{"compound": "hafnium nitride iodide", "space_group": "R3̄m", "system": "atomically thin sheet, 1 ML", "method": "DFT-r2SCAN", "VBM depth below vacuum [eV]": 5.25}
{"compound": "Sn₂SiGeO₈", "space_group": "P1", "method": "SevenNet-0 (machine-learned potential)", "E_f [eV atom⁻¹]": -1.78}
{"compound": "tetragonal tungsten disilicide", "space_group": "I4/mmm", "system": "neutral Si_W center, 27-atom simulation cell", "method": "revPBE", "DOS near E_F (about ±0.4 eV) [states/eV per atom]": 0.223}
{"compound": "(110)-oriented bcc indium surface", "system": "t_film = 5.4 Å", "method": "DFT-PBE", "remark": "doubtful", "DOS near E_F (about ±0.2 eV) [states/eV per atom]": 0.701}
{"compound": "Heusler SnCo₂Ti", "observed": "ordered moment = 1.03 μB (for Co, Moment per Co)", "method": "DFT-PBEsol", "DOS near E_F (about ±0.4 eV) [states/eV per atom]": 0.525, "spin polarisation near the Fermi level [%]": 11.79, "maximum local spin moment [μB]": 1.011}
{"compound": "(001)-oriented B31 manganese phosphide surface", "system": "t_film = 5.8 Å", "method": "DFT-r2SCAN", "net magnetization [μ_B/atom]": 1.44}
{"compound": "full-Heusler Pd₂LiGe", "method": "optB88-vdW", "DOS near E_F (about ±0.4 eV) [states/eV per atom]": 0.437}
{"compound": "Ti₄CN₃", "space_group": "R3̄m", "system": "O_N center (site 2 of 2), x_O = 8.33%", "method": "DFT-PBEsol", "a [angstrom]": 2.993, "length of lattice vector c [angstrom]": 29.31, "average distance from the dopant site to its 6 nearest neighbors [angstrom]": 2.180, "relative change in volume per atom [%]": 0.246}
{"compound": "Ni2MnGa", "space_group": "I4/mmm", "observed": "a = 3.852, c = 6.58 Å (non-modulated tetragonal martensite); Ni2MnGa (Fm-3m): density = 8.13 g/cm³ (single crystal)", "method": "DFT-PBEsol", "a [angstrom]": 3.729, "length of lattice vector c [angstrom]": 6.670, "calculated density [g/cc]": 8.666, "mean nearest-neighbour distance [angstrom]": 2.502, "shortest interatomic distance d_min [angstrom]": 2.502}
{"compound": "Ba2Mg3Zr2Co2", "space_group": "P2/m", "method": "DFT-PBE", "E_f [eV atom⁻¹]": 0.10}
{"compound": "Si7C", "space_group": "P-43m", "system": "neutral H interstitial, 32-atom cell", "method": "DFT-PBE", "maximum change in position of a host atom [angstrom]": 1.765}
{"compound": "SnPbSSe", "space_group": "R3m", "method": "vdW-DF-cx", "remark": "doubtful: it includes the strain energy of another functional's geometry", "E_f [eV atom⁻¹]": -0.62}